First-principles data

formula; space group; system; functional; remark; result; experimental value
tetragonal Ba2Hf3O9Sr; No. 123; -; r2SCAN; -; average volume per atom 14.4 A^3/atom; -
orthorhombic CoNi; No. 74; -; BLYP; -; magnetic moment per atom 1.13 μ_B/atom; Co0.5Ni0.5 (alloy, Fm-3m): saturation moment per atom = 1.14 μB
monoclinic C3HfNb2; No. 12; C2/m ordering, 44% unlike pairs; LDA; doubtful: it includes the strain energy of another functional's geometry; heat of formation -0.77 eV per atom; -
orthorhombic GaHfZr; No. 46; -; PET-OMAD-S (machine-learned potential); -; heat of formation -0.47 eV per atom; -
Mg2Hg4S3Te3; P3m1; -; PET-OMat-S (machine-learned potential); without LO-TO splitting; maximum zone-center phonon frequency (no LO-TO splitting) 263 cm⁻¹; -
rhombohedral ZnGeN2 (zinc germanium dinitride); No. 166; (10-10) biaxial strain, ε = +0.5%; HSE06@PBE; -; calculated E_g (direct) 2.014 eV; unstrained ZnGeN2 (beta-NaFeO2-type orthorhombic, Pna21): band gap = 3.4 eV (powder, UV-vis diffuse reflectance)
α-tungsten monocarbide; -; -; LDA; -; D(E) averaged from about 0.2 eV below to about 0.2 eV above E_F 0.149 states/eV per atom; -
LiBiSe3; R-3c; -; PBE; -; min. optical phonon freq. at Γ (imag. as negative) -78.83 cm⁻¹; -
rhombohedral CdO2Zn; No. 160; -; vdW-DF-cx+U; doubtful: the gap is so narrow that the bands may be inverted; hole conductivity effective mass (directional harmonic mean) 0.200 m_e; -
tetragonal Pb2ZrTiO6 (lead zirconate titanate 50/50); No. 99; (001) biaxial strain, ε = -1.5%; PBE; -; average volume per atom 14.6 A^3/atom; -
hexagonal Hf (hafnium metal); No. 191; -; PBE; -; average volume per atom 22.4 A^3/atom; Hf (P63/mmc): volume = 22.38 Å³/atom (diffraction)
orthorhombic Hf3MoN2; No. 38; +3.6% uniaxial deformation along [001], cell otherwise fixed; PBEsol; -; calculated band-gap energy 0.00 eV; -
rhombohedral GaInSeTe; No. 160; -; LDA; -; "c13 13.20 GPa; c33 32.23 GPa; c44 10.42 GPa"; -
tetragonal Ca2NbO6V; No. 123; -; PBE; -; heat of formation -2.78 eV per atom; -
Ge4SSeTe2; -; 2D sheet, +0.8% in-plane biaxial strain; rev-vdW-DF2; -; calculated E_g (direct) 0.822 eV; -
rhombohedral Co2CuNi; No. 166; -; PBE; -; "D(E) averaged from about 0.2 eV below to about 0.2 eV above E_F 1.027 states/eV per atom; average Fermi velocity 3.124 10⁵ m/s; spin polarization around the Fermi energy -68.86 %; largest single-site spin moment (m_max) 1.652 Bohr magnetons; directionally averaged bare plasma frequency 6.291 eV; intraband plasma frequency ω_p (E ∥ ab) 6.620 eV"; -
orthorhombic Ca2In2O5; No. 46; (001) biaxial strain, ε = -0.5%; HSE06@PBE; -; calculated band-gap energy 2.29 eV; -
monoclinic CrPS4 (chromium phosphorus tetrasulfide); No. 12; -; HSE06; -; largest single-site spin moment (m_max) 2.817 Bohr magnetons; ordered moment = 2.8 μB (for Cr, 3 K, neutron powder diffraction)
orthorhombic W2C (tungsten hemicarbide); No. 60; (001) biaxial strain, ε = -0.8%; MACE-MPA-0 (machine-learned potential); -; average volume per atom 12.6 A^3/atom; -
Ga7Te10; R32; at 4 GPa; LDA; -; hole conductivity effective mass (directional harmonic mean) 1.248 m_e; -
hexagonal GaInO5Zn2; No. 194; (0001) biaxial strain, ε = +1.5%; PBE; -; "energy relative to the unstrained structure 3.713 meV/atom; average in-plane stress (σ_xx + σ_yy)/2 (tensile > 0) 3.312 GPa"; -
rhombohedral Bi2S3Sb2Te3; No. 160; (001) biaxial strain, ε = +2%; PBE+D3(BJ); -; ε_zz (z normal to the (001) plane) -2.269 %; -
trigonal Cd3S5SeZn3; No. 156; -; LDA; -; calculated E_g (direct) 0.650 eV; -
tetragonal Li2NbSe2; No. 115; P-4m2 ordering, 100% unlike pairs; r2SCAN; -; "cell length a 4.176 Å; c-axis lattice parameter 6.086 Å; calculated density 4.142 g/cc; average nearest-neighbor distance 2.562 Å"; -